DFT results

HSE06@PBE gives Hf2PbSrO6 in Amm2, No. 38 (-2.4% uniaxial deformation along [010]) a computed minimum vertical band gap of 4.651 eV. DFT (LDA) gives Ca4PSbO in I4mm, No. 107 a m_h* (harmonic average over directions) of 0.324 m₀. DFT-PBEsol gives GaAlAsSb in R3m (-2% uniaxial strain along [0001]) a computed VBM–CBM gap of 0.44 eV. DFT-r2SCAN gives TiWO5 in Pm a V/N of 12.0 Å3/atom. DFT-PBEsol gives RuY3 in Pnma, No. 62 (biaxially strained by -1% in the (001) plane) a maximum first-shell bond length around yttrium of 2.927 Å and a (001) out-of-plane strain of 0.936 %. DFT-PBE gives MnP-type NiSi in Pnma a V/N of 12.2 Å3/atom. Experimentally, it has a volume of 12.15 Å³/atom (diffraction). DFT (LDA) predicts that Ni3Mn in P-6m2, No. 187 has a total magnetic moment per atom of 0.29 μB per atom. Experimentally, Ni3Mn (Pm-3m) has a saturation moment per atom of 1.015 μB (ordered, annealed 3 weeks at 470 C, extrapolated to infinite field and 0 K, specific magnetization). DFT-PBEsol predicts that alpha-quartz GeO2 in P3121 has a static ε_r of 6.4. Experiment gives GeO2 (P42/mnm) a static permittivity of 14.5 (single crystal, in the basal plane, infrared reflectance). rSCAN gives Ti3CN2 in Cmmm, No. 65 a near-Fermi-level density of states (DOS, window half-width ≈ 0.4 eV) of 0.344 states/eV per atom. GLLB-SC predicts that VTaO5 in Pmm2, No. 25 (sheared by +4.5% between the [010] and [001] axes) has a conduction-band effective mass of 2.63 m₀. DFT-PBE gives indium antimonide (InSb) in Pmmn, No. 59 (-3% uniaxial deformation along [010]) a near-Fermi-level density of states (DOS, window half-width ≈ 0.2 eV) of 0.409 states/eV per atom and a uniaxial stress (tension positive) of -0.143 GPa. HSE06@PBE gives calcite-type GaBO3 in R-3c a computed VBM–CBM gap of 5.55 eV.